When a neutral vacant gallium site (Va_{Ga}) (next to 1 As and 3 Sb) in In2Ga2AsSb3 [R3m] (32-atom cell, from the pure elements) is calculated with DFT (r2SCAN), the formation energy is 2.76 eV.
We ran DFT-PBE on the (101) surface of Bi2O2Se [I4/mmm] (11.0 Å film) (remark: doubtful: it includes the strain energy of another functional's geometry) and found that its surface energy is 0.34 J/m².
We ran HSEsol on layered LiCoO2 and found that its calculated widest gap near the Fermi level is 4.060 eV and its calculated gap between filled and empty levels is 4.060 eV.
When a neutral vacant arsenic site (Va_{As}) in In3P2As [Cm] (30-atom cell, from the pure elements) is calculated with PET-OMat-S (machine-learned potential), the formation energy is 2.15 eV.
When a (100) film of WGeSi (about 8 Å thick, with Pd for the outermost Ge) is calculated with DFT-PBEsol, the density of states within about 0.2 eV of the Fermi level is 0.702 states/eV per atom.
We ran PET-OMAD-S (machine-learned potential) on the (11-20) surface of Sc2Y [R-3m] (6.7 Å film) and found that its surface energy is 1.14 J/m².
When an atomically thin sheet of α-TiNBr (1 layer) is calculated with RPBE, the ionization potential is 5.98 eV.
When the (10-10) surface of HfTi2N3 [P-3m1] (10.6 Å film) is calculated with r2SCAN+SOC (remark: doubtful: it includes the strain energy of another functional's geometry), the surface energy is 2.67 J/m².
We ran r2SCAN+D3(BJ) on In4Te2SeS [Cm] (remark: doubtful: it includes the strain energy of another functional's geometry) and found that its formation energy is -0.54 eV per atom.
We ran PBE+D3(BJ) on the (010) surface of Cu2Al5 [P-1] (5.7 Å film) (remark: doubtful: it includes the strain energy of another functional's geometry) and found that its surface energy is 1.37 J/m².
When Nb3W5 [Im-3m] is calculated with AM05, the volume is 16.2 Å³ per atom.
We ran PET-MAD-S 1.6 (machine-learned potential) on cubic K3Bi and found that its volume is 39.5 Å³ per atom. Measurements on K3Bi (P63/mmc) find a volume of 45.17 Å³/atom (diffraction).
We ran DFT (r2SCAN) on the (100) surface of SiC [Ama2] (4.3 Å film) and found that its density of states within about 0.2 eV of the Fermi level is 0.194 states/eV per atom.
When neutral nickel on the platinum site (Ni_{Pt}) in Hf2PtNiGe2 [P-4m2] (24-atom cell, from the pure elements) is calculated with TPSS (remark: doubtful: it includes the strain energy of another functional's geometry), the formation energy is 0.58 eV.
When the (001) surface of rock-salt ScBi [Fm-3m] (11.9 Å film) is calculated with DFT (LDA), the calculated band gap is 0.00 eV.
We ran DFT-PBE on a neutral interstitial nitrogen atom (N_{i}) in auricupride (AuCu3) (32-atom cell) and found that its largest shift of a host atom is 0.101 Å.
We ran DFT (LDA) on the (11-20) surface of Ag3Ge [P-6m2] (8.6 Å film) and found that its work function is 4.62 eV.
When a germanium atom occupying an aluminum lattice site (Ge_{Al}) (site 2 of 4) in Al7P3As4 [C2] (1 in 14) is calculated with DFT (LDA) (remark: doubtful), the net spin moment of the cell is 0.000 μB and the largest spin moment on one atom is 0.000 μB.
When an atomically thin sheet of brucite (MgH2O2) (1 layer) is calculated with PBE0@PBE, the ionization potential is 6.28 eV.
We ran DFT-PBE on the (11-20) surface of Pb3S2Se [P-3m1] (8.4 Å film) and found that its electron affinity is 3.34 eV.
We ran HSEsol on a neutral Bi-on-Te antisite in a sheet of Bi2Te2Se (35-atom cell) (remark: doubtful) and found that its ionization potential is 5.89 eV.
When the (11-20) surface of Cu2SnBi [P-6m2] (6.4 Å film) is calculated with MS2 (remark: doubtful), the density of states within about 0.2 eV of the Fermi level is 0.441 states/eV per atom.
When the (001) surface of rock-salt PbSe [Fm-3m] (6.2 Å film) is calculated with DFT (r2SCAN), the ionization potential is 4.58 eV.
When ZrTi3S5O3 [Amm2] is calculated with r2SCAN+rVV10 (remark: doubtful: so small a gap may close between the k-points), the calculated band gap is 0.08 eV.